Computed values

Calculations on Na2SnGeCl6 in R3, no. 146 (on the lattice of Na2SnGeBr6) with EV93 yield a calculated band-gap energy of 3.85 eV.
When Ba2BiTaO6 (R-3) is measured, the band gap is 3.2 eV (film, 40 nm, optical absorption). Calculations on monoclinic Ba2BiTaO6 with M05 yield a calculated band-gap energy of 4.49 eV.
Calculations on AlAg in Pmmn with HSE06 yield a calculated band-gap energy of 0.00 eV.
Experiment gives unstrained ZnTe (F-43m) a band gap of 2.28 eV (298 K). Calculations on cubic ZnTe (+0.5% uniaxial strain along [111]) with CAM-B3LYP yield a calculated band-gap energy of 4.71 eV.